DFT (r2SCAN) predicts that Ba2 O4 Ta1 [I4/mmm] (4 GPa) has a cell length a of 4.049 Å, a c of 13.27 Å, a density ρ of 7.929 g/cc, an average nearest-neighbor distance of 2.195 Å, a distance from tantalum to the closest atom in its first coordination shell of 2.020 Å and a largest Ta–ligand distance in the first coordination shell of 2.025 Å.
DFT (PBEsol) gives Cd1 Na2 O4 Pb1 [I-42m] a lowest q = 0 optical phonon frequency ν_opt (minus sign if imaginary) of 78.38 cm-1.
WC predicts that Co1 Ge1 Ir1 Mn1 [F-43m] (12 GPa) has a density of states within about 0.2 eV of the Fermi energy of 0.263 states/eV per atom, an avg. Fermi velocity vF of 5.759 10⁵ m/s, a spin polarization around the Fermi energy of 95.97 % and a largest on-site spin moment of 3.212 Bohr magnetons.
hybrid DFT (HSE06) predicts that NaPbIrH6 [F-43m] (remark: without LO-TO splitting) has a maximum zone-center phonon frequency (no LO-TO splitting) of 2044 cm-1.
vdW-DF predicts that potassium silicide (KSi) [P3m1] has a mean atomic volume of 34.8 Å³ per atom. Experiment gives KSi (P-43n) a volume of 31.40 Å³/atom (293 K, diffraction).
hybrid DFT (HSE06) gives sodium azide (NaN3) [C2/m] a calculated bandgap of 5.39 eV.
hybrid DFT (HSE06) gives Au1 Ca1 Si2 [P63/mmc] a calculated bandgap of 0.00 eV.
DD-RSH-CAM gives alpha-Bi2O3 [P21/c] a calculated bandgap of 3.83 eV. Experimentally, Bi2O3 (P21/c) has a band gap of 2.79 eV (monoclinic alpha (JCPDS 71-2274), powder, UV-vis diffuse reflectance).